Relaxed structures from a DFT study of interstitial Zn in TeO2 (P41212)

They can include metastable forms and reference structures, such as a clean host or a free molecule. Learned potentials proposed many of the starting structures, and made any amorphous part.

A periodic cell (32 O, 16 Te and 1 Zn atoms, charge -2), relaxed in r2SCAN with forces of up to 0.12 eV/Å left:
49
Lattice="-9.6885 0 0 0 -9.6885 0 -4.8443 -4.8443 7.7035" pbc="T T T"
O -7.891 -5.872 0.077
Te -4.428 -4.394 0.078
O -2.905 -5.926 0.484
O -3.346 -1.22 0.475
Zn -6.149 -6.233 0.817
O -7.969 -0.91 0.803
O -9.286 -8.17 1.119
O -4.155 -8.304 1.304
O -8.928 -3.525 1.357
Te -2.412 -2.184 1.842
Te -2.467 -7.084 1.905
O -10.836 -10.532 2.015
O -4.489 -3.791 1.988
Te -7.41 -2.277 1.976
Te -7.741 -8.213 2.402
O -5.906 -10.38 2.496
O -10.855 -5.581 2.469
O -6.22 -5.702 2.682
O -3.633 -6.512 3.262
O -3.412 -11.304 3.382
O -8.461 -11.468 3.486
O -8.666 -6.899 3.503
Te -4.935 -4.865 3.7
Te -4.762 -9.799 3.875
Te -9.707 -5.131 3.896
Te -9.708 -9.801 4.06
O -6.604 -3.571 4.232
O -6.305 -8.336 4.296
O -11.308 -3.801 4.375
O -11.432 -8.419 4.454
O -10.456 -11.08 5.286
O -5.425 -10.892 5.264
O -10.292 -6.094 5.4
O -5.589 -5.969 5.37
O -8.603 -9.301 5.509
Te -12.001 -12.296 5.681
Te -7.16 -12.196 5.673
Te -7.004 -7.242 5.692
Te -12.007 -7.295 5.828
O -13.468 -8.736 6.151
O -8.498 -4.093 6.211
O -13.188 -4.262 6.313
O -6.061 -12.906 7.011
O -10.918 -12.705 7.231
O -6.173 -7.964 7.194
O -11.014 -7.899 7.319
Te -4.792 -14.423 7.59
Te -9.592 -14.336 7.674
Te -14.243 -9.609 7.655

A periodic cell (32 O, 16 Te and 1 Zn atoms, charge -1, atomic moments summing to 0.7 μB), relaxed in r2SCAN with forces of up to 0.17 eV/Å left:
49
Lattice="-9.6885 0 0 0 -9.6885 0 -4.8443 -4.8443 7.7035" pbc="T T T"
O -7.91 -5.97 0.149
O -2.887 -5.911 0.437
O -3.278 -1.164 0.549
Zn -6.055 -6.092 0.658
O -8.013 -0.952 0.78
O -9.318 -8.226 1.207
O -4.159 -8.265 1.299
O -8.896 -3.568 1.367
Te -2.454 -7.063 1.866
Te -2.451 -2.171 1.95
O -4.444 -3.805 2.009
Te -7.403 -2.281 1.968
O -10.881 -10.5 2.265
Te -7.726 -8.024 2.371
O -10.863 -5.535 2.449
O -5.946 -10.334 2.472
O -6.143 -5.795 2.595
O -3.582 -6.528 3.265
O -3.517 -11.338 3.438
O -8.448 -11.47 3.475
O -8.636 -6.818 3.484
Te -4.906 -4.885 3.639
Te -4.815 -9.78 3.87
Te -9.799 -5.024 3.915
Te -9.745 -9.814 4.057
O -6.588 -3.606 4.193
O -6.393 -8.347 4.285
O -11.372 -8.478 4.41
O -11.397 -3.802 4.39
O -10.558 -11.067 5.182
O -5.48 -10.876 5.256
O -10.321 -6.093 5.365
O -5.588 -5.985 5.383
Te -7.129 -12.223 5.641
O -8.668 -9.355 5.588
Te -12.086 -12.307 5.735
Te -6.985 -7.23 5.733
Te -11.98 -7.343 5.788
O -13.39 -8.833 6.157
O -8.475 -4.137 6.218
O -13.18 -4.289 6.362
O -6.007 -12.904 6.985
O -10.91 -12.674 7.214
O -6.119 -7.994 7.191
O -10.972 -7.884 7.28
Te -4.805 -14.449 7.617
Te -9.56 -14.333 7.69
Te -14.235 -9.631 7.667
Te -9.184 -9.195 7.701

A periodic cell (32 O, 16 Te and 1 Zn atoms), relaxed in r2SCAN with forces of up to 0.23 eV/Å left:
49
Lattice="-9.6885 0 0 0 -9.6885 0 -4.8443 -4.8443 7.7035" pbc="T T T"
Te -9.492 -4.73 0.023
Te -4.649 -9.577 0.072
O -7.735 -1.523 0.379
Te -1.056 -9.158 0.49
O -3.044 -6.143 0.536
O -7.963 -6.02 0.545
O -3.183 -1.202 0.644
O -9.008 -8.591 1.275
O -4.079 -3.698 1.399
O -4.295 -8.409 1.539
O -8.956 -3.647 1.481
Te -7.371 -7.027 2.028
Te -7.328 -2.421 1.965
Te -2.571 -2.438 1.983
Te -2.638 -7.118 2.103
O -6.109 -10.333 2.365
O -10.922 -5.508 2.425
O -6.245 -5.517 2.547
O -10.968 -10.416 2.55
O -3.73 -11.55 3.349
O -8.487 -11.432 3.28
O -8.627 -6.655 3.382
O -3.843 -6.454 3.507
Te -4.987 -9.742 3.75
Te -9.783 -4.968 3.831
Te -9.747 -9.846 3.89
Te -5.007 -4.892 3.974
O -11.279 -3.445 4.072
O -6.472 -8.343 4.263
O -11.341 -8.531 4.403
O -6.737 -3.585 4.363
O -5.64 -10.775 5.163
O -10.226 -10.939 5.326
O -10.406 -5.945 5.309
O -5.616 -5.942 5.411
Te -12.08 -12.279 5.562
Te -7.154 -12.05 5.714
O -13.2 -4.173 5.732
Te -11.916 -7.465 5.849
Te -7.032 -7.36 5.8
O -8.25 -9.122 6.284
O -13.171 -9.045 6.337
O -8.196 -13.753 6.601
O -5.722 -12.534 6.851
O -11.098 -13.054 7.067
O -10.647 -8.032 7.127
O -5.91 -7.945 7.174
Zn -12.781 -14.269 7.57
Te -9.449 -9.631 7.634

A periodic cell (32 O, 16 Te and 1 Zn atoms), relaxed in r2SCAN with forces of up to 0.20 eV/Å left:
49
Lattice="-9.6885 0 0 0 -9.6885 0 -4.8443 -4.8443 7.7035" pbc="T T T"
Te -4.698 -9.537 0.023
Te -9.547 -4.703 0.014
Zn -5.88 -6.022 0.369
O -2.897 -5.946 0.404
O -7.893 -6.124 0.658
O -3.312 -1.18 0.661
O -7.987 -1.058 0.65
O -4.181 -8.264 1.315
O -9.261 -8.355 1.366
O -9.039 -3.536 1.413
Te -2.481 -7.081 1.842
Te -7.407 -2.274 1.968
Te -7.633 -7.423 2.058
O -4.427 -3.793 2.063
Te -2.511 -2.193 2.072
O -10.947 -10.477 2.399
O -5.956 -10.4 2.413
O -10.871 -5.505 2.398
O -6.08 -5.832 2.459
O -3.567 -6.519 3.266
O -8.44 -11.412 3.441
O -8.609 -6.683 3.469
O -3.561 -11.359 3.555
Te -4.885 -4.916 3.617
Te -4.937 -9.787 3.868
Te -9.857 -4.964 3.882
Te -9.779 -9.786 4.008
O -6.52 -8.439 4.192
O -6.607 -3.664 4.216
O -11.516 -3.729 4.319
O -11.404 -8.515 4.431
O -10.522 -11.058 5.165
O -5.583 -10.86 5.272
O -5.575 -6.123 5.313
O -10.429 -6.05 5.296
O -8.682 -9.284 5.634
Te -6.992 -7.321 5.645
Te -12.103 -12.26 5.701
Te -7.143 -12.288 5.674
Te -11.959 -7.383 5.821
O -8.419 -4.242 6.274
O -13.132 -9.076 6.399
O -13.183 -4.25 6.357
O -5.969 -12.878 7.032
O -6.025 -8.159 7.074
O -10.896 -12.653 7.161
O -10.805 -7.774 7.26
Te -14.446 -14.44 7.647
Te -9.106 -9.082 7.62

A periodic cell (64 O, 32 Te and 1 Zn atoms, charge -2), relaxed in r2SCAN:
97
Lattice="0 9.6885 -7.7035 9.6885 0 -7.7035 -9.6885 0 -7.7035" pbc="T T T"
O -1.217 8.991 -20.68
O 1.131 7.827 -19.691
Te -0.178 9.465 -19.186
O -1.769 5.982 -18.674
O 4.391 8.306 -17.762
O -0.792 8.361 -17.768
Te -2.369 7.13 -17.27
Te 2.561 7.164 -17.298
O 1.009 5.85 -16.942
O -3.628 5.464 -16.838
O -6.012 6.612 -15.865
O 3.492 6.581 -15.766
O -1.387 6.664 -15.752
Te 0.327 4.918 -15.42
Te -4.693 4.968 -15.382
O 1.873 3.856 -15.348
Te 5.171 5.199 -15.344
O -3.067 3.683 -14.899
O 6.528 8.476 -14.862
O 1.748 8.598 -14.796
O -3.104 8.68 -14.779
O -7.918 8.674 -14.721
O 0.487 1.525 -14.363
Zn 3.501 3.286 -14.388
O -4.08 6.168 -14.072
O 0.772 6.1 -13.989
O 5.408 6.115 -13.64
Te -2.422 7.374 -13.591
Te -2.516 2.536 -13.508
Te -7.469 7.352 -13.465
Te 2.319 7.419 -13.454
Te 7.069 7.399 -13.421
Te 1.97 1.386 -13.017
O -6.1 4.101 -12.957
O -1.171 4.071 -12.969
O -1.174 8.97 -12.993
O 3.668 9.028 -12.955
O -5.945 8.837 -12.853
O 3.417 4.131 -12.639
O -3.649 3.078 -12.103
O 6.027 3.166 -12.09
O -3.512 7.796 -12.041
O 1.248 8.006 -11.993
O 6.085 8.031 -11.953
O 0.966 2.546 -11.842
Te 0.082 4.48 -11.618
Te -4.876 4.707 -11.554
Te -0.067 9.569 -11.576
Te 4.691 4.761 -11.474
Te 9.538 4.756 -11.502
Te -4.735 9.346 -11.507
Te 4.711 9.61 -11.505
O -1.024 6.2 -11.247
O -6.561 1.2 -11.063
O -1.768 1.183 -11.084
O 3.292 1.149 -10.966
O 3.129 6.09 -10.975
O -6.55 5.979 -10.921
O -5.445 3.57 -10.154
O -0.678 3.635 -10.1
O 9.027 3.568 -10.137
O -3.167 5.072 -10.137
O 4.126 8.496 -10.091
O -0.65 8.642 -10.082
O 4.229 3.609 -10.002
Te -2.245 6.717 -9.885
Te 7.331 2.297 -9.752
Te -2.265 2.332 -9.672
Te -7.133 2.384 -9.694
Te 2.646 2.303 -9.613
Te 2.552 7.172 -9.566
O -8.392 0.698 -9.201
O 6.087 0.681 -9.157
O -3.603 0.685 -9.118
O 1.317 0.668 -9.1
O 1.298 5.501 -9.139
O 8.456 1.669 -8.375
O -1.158 1.74 -8.271
O -1.231 6.301 -8.321
O 3.717 1.746 -8.162
O -6.04 1.841 -8.236
Te 4.986 0.135 -7.711
Te -4.684 0.19 -7.676
Te 0.154 0.184 -7.697
Te 0.168 4.919 -7.748
O 1.867 3.737 -7.205
O -2.937 3.83 -7.192
O -4.247 1.473 -6.366
O 0.629 6.171 -6.387
O 5.561 1.253 -6.311
O 0.622 1.372 -6.336
Te 2.336 2.609 -5.765
Te -2.505 2.652 -5.779
O -1.254 4.213 -5.231
O 1.17 3.157 -4.382
O -1.803 1.236 -3.482
Te 0.033 0.163 -0.215

A periodic cell (64 O and 32 Te atoms), relaxed in r2SCAN:
96
Lattice="0 9.6885 -7.7035 9.6885 0 -7.7035 -9.6885 0 -7.7035" pbc="T T T"
O -1.259 9.007 -20.669
O 1.167 7.938 -19.774
Te -0.128 9.539 -19.26
O -1.728 5.994 -18.751
O 4.178 8.413 -17.855
O -0.657 8.418 -17.842
Te -2.264 7.116 -17.335
Te 2.579 7.117 -17.337
O -3.557 5.516 -16.823
O 1.286 5.51 -16.822
O -1.135 6.583 -15.924
O 3.712 6.583 -15.93
Te -4.686 4.984 -15.412
Te 0.157 4.981 -15.41
O -3.082 3.684 -14.895
O 1.763 3.682 -14.899
O -7.928 8.521 -14.907
O -3.08 8.524 -14.9
O 1.758 8.524 -14.896
O 6.608 8.531 -14.899
O 0.694 1.262 -14.001
O -4.158 6.104 -13.994
O 0.686 6.107 -13.995
O 5.538 6.106 -14.002
Te -2.551 2.558 -13.481
Te 2.294 2.559 -13.485
Te -7.397 7.405 -13.486
Te -2.552 7.402 -13.479
Te 2.291 7.403 -13.48
Te 7.141 7.403 -13.484
O -6.103 4.164 -12.97
O -1.256 4.162 -12.97
O 3.593 4.166 -12.976
O -6.105 9.014 -12.979
O -1.255 8.998 -12.963
O 3.583 9.008 -12.966
O -3.68 3.091 -12.069
O 1.17 3.093 -12.067
O 6.014 3.092 -12.069
O -3.683 7.934 -12.073
O 1.17 7.931 -12.06
O 6.008 7.933 -12.076
Te -4.98 4.697 -11.559
Te -0.129 4.696 -11.558
Te 4.717 4.697 -11.562
Te -4.979 9.54 -11.564
Te -0.129 9.542 -11.555
Te 4.715 9.538 -11.557
O -1.732 1.154 -11.051
O 3.108 1.155 -11.052
O -6.58 5.992 -11.05
O -1.713 6.025 -11.056
O -6.571 1.152 -11.046
O 3.115 5.994 -11.049
O 4.182 3.567 -10.152
O -5.509 3.574 -10.144
O -0.666 3.577 -10.142
O 9.026 3.574 -10.139
O -0.662 8.434 -10.128
O 4.187 8.412 -10.142
Te -7.108 2.273 -9.629
Te -2.267 2.271 -9.632
Te 2.578 2.276 -9.632
Te 7.424 2.276 -9.631
Te -2.266 7.122 -9.63
Te 2.58 7.118 -9.633
O -8.401 0.665 -9.125
O -3.553 0.665 -9.118
O 1.287 0.664 -9.121
O 6.131 0.666 -9.123
O -3.547 5.505 -9.126
O 1.289 5.511 -9.121
O -5.98 1.738 -8.218
O -1.135 1.741 -8.22
O 3.709 1.74 -8.225
O 8.556 1.739 -8.222
O -1.136 6.585 -8.221
O 3.706 6.581 -8.219
Te -9.528 0.14 -7.712
Te -4.68 0.133 -7.704
Te 0.157 0.138 -7.71
Te 5.004 0.14 -7.709
Te -4.678 4.981 -7.711
Te 0.16 4.982 -7.708
O -3.08 3.679 -7.195
O 1.76 3.683 -7.192
O -4.151 1.26 -6.292
O 0.688 1.265 -6.295
O 5.533 1.263 -6.293
O 0.692 6.104 -6.293
Te -2.548 2.558 -5.777
Te 2.291 2.554 -5.78
O -1.252 4.161 -5.269
O 1.169 3.087 -4.362
Te -0.128 4.692 -3.854
O -1.732 1.159 -3.349

A periodic cell (32 O, 16 Te and 1 Zn atoms, charge -1, net moment 1 μB), relaxed in HSE06 with forces of up to 0.19 eV/Å left:
49
Lattice="-9.6885 0 0 0 -9.6885 0 -4.8443 -4.8443 7.7035" pbc="T T T"
O -7.928 -5.955 0.2
O -2.891 -5.9 0.439
O -3.311 -1.165 0.547
Zn -6.074 -6.093 0.652
O -8.013 -0.952 0.777
O -9.316 -8.236 1.214
O -4.132 -8.269 1.291
O -8.881 -3.553 1.387
Te -2.454 -7.045 1.852
Te -2.463 -2.148 1.939
O -4.456 -3.845 2.007
Te -7.416 -2.259 1.975
O -10.896 -10.504 2.24
Te -7.746 -8.011 2.378
O -10.86 -5.539 2.448
O -5.96 -10.3 2.475
O -6.138 -5.835 2.6
O -3.574 -6.514 3.246
O -3.542 -11.335 3.413
O -8.436 -11.443 3.474
O -8.649 -6.806 3.476
Te -4.901 -4.906 3.61
Te -4.835 -9.788 3.869
Te -9.811 -5.041 3.915
Te -9.766 -9.815 4.069
O -6.578 -3.604 4.18
O -6.403 -8.363 4.318
O -11.364 -8.482 4.429
O -11.4 -3.81 4.389
O -10.602 -11.083 5.132
O -5.491 -10.886 5.242
O -10.332 -6.094 5.356
O -5.58 -5.99 5.406
Te -7.099 -12.237 5.626
O -8.716 -9.384 5.597
Te -12.076 -12.33 5.723
Te -11.961 -7.357 5.805
Te -6.953 -7.226 5.75
O -13.363 -8.827 6.196
O -8.466 -4.13 6.224
O -13.169 -4.302 6.362
O -5.985 -12.915 6.966
O -10.904 -12.659 7.193
O -6.112 -7.973 7.213
O -10.941 -7.884 7.276
Te -4.789 -14.443 7.61
Te -9.54 -14.319 7.686
Te -14.214 -9.608 7.692
Te -9.169 -9.185 7.697

A periodic cell (32 O, 16 Te and 1 Zn atoms, charge -2), relaxed in HSE06 with forces of up to 0.15 eV/Å left:
49
Lattice="-9.6885 0 0 0 -9.6885 0 -4.8443 -4.8443 7.7035" pbc="T T T"
O -7.908 -5.86 0.077
Te -4.428 -4.396 0.097
O -2.915 -5.922 0.498
O -3.366 -1.218 0.476
Zn -6.181 -6.25 0.819
O -7.97 -0.909 0.798
O -9.284 -8.178 1.12
O -4.139 -8.307 1.304
O -8.915 -3.517 1.362
Te -2.434 -2.17 1.835
Te -2.474 -7.063 1.908
O -10.842 -10.556 2.006
O -4.499 -3.819 1.991
Te -7.426 -2.257 1.974
Te -7.752 -8.197 2.401
O -5.919 -10.363 2.495
O -10.857 -5.587 2.479
O -6.222 -5.719 2.689
O -3.634 -6.502 3.26
O -3.426 -11.299 3.368
O -8.452 -11.445 3.48
O -8.674 -6.888 3.483
Te -4.945 -4.885 3.695
Te -4.778 -9.813 3.867
Te -9.712 -5.153 3.897
Te -9.705 -9.815 4.078
O -6.596 -3.569 4.23
O -6.308 -8.344 4.299
O -11.291 -3.801 4.379
O -11.415 -8.421 4.475
O -10.475 -11.082 5.265
O -5.435 -10.894 5.253
O -10.293 -6.092 5.399
O -5.598 -5.972 5.371
O -8.618 -9.309 5.502
Te -11.986 -12.315 5.673
Te -7.134 -12.209 5.671
Te -6.99 -7.255 5.686
Te -11.981 -7.309 5.845
O -13.456 -8.715 6.172
O -8.484 -4.078 6.222
O -13.187 -4.262 6.31
O -6.047 -12.911 7.005
O -10.909 -12.702 7.21
O -6.18 -7.952 7.193
O -10.997 -7.906 7.325
Te -4.779 -14.415 7.588
Te -9.568 -14.319 7.67
Te -14.229 -9.581 7.66

A periodic cell (32 O, 16 Te and 1 Zn atoms, charge -1, net moment 1 μB), relaxed in DD-RSH-CAM with forces of up to 0.15 eV/Å left:
49
Lattice="-9.6885 0 0 0 -9.6885 0 -4.8443 -4.8443 7.7035" pbc="T T T"
Te -9.341 -4.735 0.009
O -7.94 -5.926 0.279
O -2.89 -5.881 0.455
O -3.312 -1.112 0.559
Zn -6.08 -6.122 0.683
O -8.047 -0.93 0.818
O -9.309 -8.238 1.192
O -4.131 -8.226 1.257
O -8.877 -3.521 1.381
Te -2.473 -7.02 1.843
Te -2.494 -2.095 1.933
O -4.473 -3.883 1.994
Te -7.444 -2.233 1.984
O -10.928 -10.482 2.259
Te -7.797 -8.006 2.378
O -5.985 -10.287 2.485
O -10.884 -5.56 2.477
O -6.125 -5.856 2.624
O -3.587 -6.492 3.217
O -3.583 -11.314 3.372
O -8.676 -6.786 3.44
O -8.443 -11.428 3.467
Te -4.893 -4.914 3.588
Te -4.869 -9.799 3.864
Te -9.831 -5.078 3.919
Te -9.785 -9.824 4.086
O -6.57 -3.609 4.18
O -6.404 -8.39 4.338
O -11.39 -3.853 4.43
O -11.341 -8.513 4.468
O -10.649 -11.115 5.058
O -5.511 -10.902 5.209
O -10.344 -6.131 5.338
O -5.545 -6.008 5.374
Te -7.064 -12.252 5.612
O -8.766 -9.42 5.606
Te -12.053 -12.361 5.718
Te -6.897 -7.228 5.735
Te -11.939 -7.388 5.826
O -13.317 -8.838 6.235
O -8.446 -4.123 6.24
O -13.126 -4.298 6.41
O -5.936 -12.932 6.911
O -10.885 -12.638 7.166
O -6.063 -7.943 7.194
O -10.92 -7.893 7.272
Te -14.457 -14.43 7.601
Te -9.512 -14.291 7.678
Te -9.172 -9.196 7.697

A periodic cell (32 O, 16 Te and 1 Zn atoms, charge -2), relaxed in DD-RSH-CAM with forces of up to 0.14 eV/Å left:
49
Lattice="-9.6885 0 0 0 -9.6885 0 -4.8443 -4.8443 7.7035" pbc="T T T"
O -7.918 -5.824 0.135
Te -4.438 -4.413 0.104
O -2.929 -5.909 0.539
O -3.388 -1.177 0.479
O -7.993 -0.898 0.823
Zn -6.216 -6.302 0.86
O -9.272 -8.193 1.115
O -4.146 -8.287 1.282
O -8.905 -3.483 1.359
Te -2.464 -2.143 1.802
Te -2.507 -7.047 1.924
O -10.869 -10.572 1.99
O -4.524 -3.864 1.974
Te -7.446 -2.23 1.987
Te -7.783 -8.188 2.402
O -5.934 -10.355 2.502
O -10.897 -5.616 2.524
O -6.221 -5.731 2.719
O -3.471 -11.292 3.308
O -3.663 -6.494 3.252
O -8.692 -6.865 3.439
O -8.452 -11.414 3.471
Te -4.944 -4.891 3.682
Te -4.797 -9.838 3.857
Te -9.73 -5.191 3.9
Te -9.722 -9.816 4.086
O -6.588 -3.577 4.243
O -6.288 -8.361 4.317
O -11.281 -3.837 4.417
O -11.397 -8.441 4.522
O -10.518 -11.101 5.193
O -5.447 -10.912 5.22
O -5.569 -5.976 5.337
O -10.281 -6.126 5.385
O -8.64 -9.324 5.479
Te -11.968 -12.338 5.664
Te -7.097 -12.22 5.666
Te -6.928 -7.242 5.663
Te -11.949 -7.331 5.871
O -13.422 -8.698 6.213
O -8.456 -4.065 6.249
O -13.153 -4.253 6.35
O -5.998 -12.92 6.965
O -10.89 -12.679 7.176
O -6.143 -7.916 7.166
O -10.972 -7.915 7.333
Te -14.442 -14.403 7.579
Te -9.551 -14.292 7.66
Te -14.2 -9.542 7.678

A periodic cell (32 O, 16 Te and 1 Zn atoms, charge -2), relaxed in r2SCAN with forces of up to 0.11 eV/Å left:
49
Lattice="-9.6885 0 0 0 -9.6885 0 -4.8443 -4.8443 7.7035" pbc="T T T"
O -7.903 -5.848 0.108
Te -4.442 -4.411 0.065
O -2.905 -5.926 0.485
O -3.367 -1.245 0.452
O -7.973 -0.92 0.8
Zn -6.173 -6.28 0.852
O -9.277 -8.174 1.122
O -4.143 -8.324 1.317
O -8.956 -3.521 1.383
Te -2.412 -2.198 1.813
Te -2.464 -7.078 1.902
O -10.839 -10.541 1.978
O -4.508 -3.808 1.981
Te -7.428 -2.285 1.976
Te -7.733 -8.214 2.403
O -5.917 -10.357 2.485
O -10.86 -5.577 2.471
O -6.23 -5.718 2.72
O -3.64 -6.506 3.257
O -3.419 -11.303 3.353
O -8.468 -11.457 3.485
O -8.687 -6.905 3.48
Te -4.922 -4.861 3.691
Te -4.752 -9.807 3.854
Te -9.697 -5.145 3.894
Te -9.717 -9.796 4.059
O -6.61 -3.569 4.232
O -6.299 -8.335 4.302
O -11.303 -3.812 4.384
O -11.434 -8.417 4.465
O -5.421 -10.897 5.245
O -10.478 -11.078 5.261
O -10.273 -6.101 5.405
O -5.549 -5.975 5.392
O -8.612 -9.303 5.505
Te -12 -12.306 5.678
Te -7.147 -12.183 5.67
Te -6.985 -7.221 5.685
Te -12.003 -7.288 5.844
O -13.469 -8.708 6.173
O -8.476 -4.093 6.224
O -13.165 -4.272 6.321
O -6.032 -12.881 7
O -10.903 -12.688 7.219
O -6.188 -7.916 7.225
O -11.009 -7.9 7.329
Te -4.793 -14.42 7.583
Te -9.582 -14.342 7.669
Te -14.25 -9.594 7.664
